{"formula": "AgPd3", "sg": "No. 139", "case": "(100) face, thickness t = 7.8 Å", "xc": "DFT-PBEsol", "specific surface energy [J m-2]": 1.70}
{"formula": "GaAlO3", "sg": "R-3", "case": "(0001) surface, 8.8 Å film", "xc": "DFT-PBEsol", "specific surface energy [J m-2]": 1.12}
{"formula": "AlCl3", "sg": "C2/m", "case": "sheet, 1 layer", "xc": "PET-OMAD-S+D3(BJ) (machine-learned potential)", "cleavage energy Ecl [J m-2]": 0.25}
{"formula": "ZrO2", "sg": "C2/m", "xc": "PBE0@PBE", "theoretical widest band gap in the vicinity of the Fermi level [eV]": 7.130, "theoretical electronic gap between occupied and empty levels [eV]": 7.130, "measured": "ZrO2 (phase not stated): band gap 5.8 eV (indirect)"}
{"formula": "TeSe", "sg": "No. 123", "case": "(110) face, thickness t = 14.3 Å", "xc": "PW91", "remark": "doubtful: it includes the strain energy of another functional's geometry", "specific surface energy [J m-2]": 0.12}
{"formula": "MoTi3Si2C6", "sg": "No. 5", "case": "(100) face, thickness t = 9.7 Å", "xc": "DFT-r2SCAN", "average nearest-neighbor distance [Å]": 1.900, "slab thickness between the outermost nuclei [Å]": 8.183, "min. internuclear distance [Å]": 1.813}
{"formula": "2H β-GaSe", "case": "sheet, 3-layer stack", "xc": "HSE06@PBE", "theoretical Eg^dir [eV]": 1.996, "measured": "bulk GaSe (P63/mmc): smallest direct gap 1.97 eV (powder, diffuse reflectance)"}
{"formula": "rhombohedral Sb", "sg": "No. 166", "xc": "DFT-PBE", "cell parameter a [Å]": 4.379, "cell length c [Å]": 11.48, "density [g/cm3]": 6.365, "average nearest-neighbor distance [Å]": 2.954, "min. internuclear distance [Å]": 2.954, "measured": "a = 4.3, c = 11.24 Å (A7, hexagonal axes), density 6.62 g/cm³ (as-cast)"}